DFT results

Co$_{5}$Ni$_{3}$Cu$_{2}$ (Amm2, no. 38)
functional: EAM (force field)
Voigt–Reuss–Hill shear modulus: 67.98 GPa
polycrystalline Young's modulus (Hill): 179.5 GPa
ν$_{H}$: 0.321
aggregate compressional wave velocity V$_{P}$: 5.391 km/s
transverse acoustic velocity v$_{T}$ in polycrystalline form: 2.771 km/s
θ$_{D}$^el: 412.8 K

chalcopyrite ZnSiP$_{2}$
functional: evGW0@r2SCAN
computed E$_{g}$: 2.05 eV
expt.: band gap 2.13 eV (chalcopyrite, 300 K, pseudodirect, undoped)

Hg$_{3}$ZnSe$_{3}$Te (Pmm2, no. 25)
functional: r2SCAN meta-GGA
Voigt–Reuss–Hill shear modulus: 15.67 GPa
polycrystalline Young's modulus (Hill): 42.54 GPa
ν$_{H}$: 0.358
aggregate compressional wave velocity V$_{P}$: 3.111 km/s
transverse acoustic velocity v$_{T}$ in polycrystalline form: 1.465 km/s
θ$_{D}$^el: 159.2 K

Y2SiCrO8 (I-4)
functional: DFT (PBEsol)
onset energy of strong light absorption (abs. coeff. 10/μm): 2.030 eV
power reflection coefficient at 589 nm: 22.86 %
index of refraction n for 589 nm light: 2.709
extinction coefficient κ (λ = 589 nm): 0.540
index of refraction n for 193 nm light: 2.390
extinction coefficient κ (λ = 193 nm): 0.853

LiTaO$_{3}$ (Pm$\bar{3}$m, no. 221)
functional: HSE06 hybrid DFT
V/N: 12.1 Å3/atom
expt.: LiTaO3 (R3c): volume 10.57 Å³/atom (293 K, diffraction)

Pt$_{2}$Ge$_{2}$TeSe (P2$_{1}$, no. 4), -2% uniaxial strain along [010]
functional: rMS-RPBEl
computed direct band gap: 0.767 eV

TiN (Pm$\bar{3}$m, no. 221)
functional: RPA@PBEsol
remark: doubtful: it includes the strain energy of another functional's geometry
formation energy per atom: -0.66 eV per atom
expt.: TiN (rock-salt (B1), Fm-3m): formation enthalpy -338 kJ/mol, or -1.75 eV/atom (293 K)

Sc$_{3}$NiCu$_{2}$Al$_{3}$ (P$\bar{6}$2m, no. 189)
functional: r2SCAN meta-GGA
computed E$_{g}$: 0.00 eV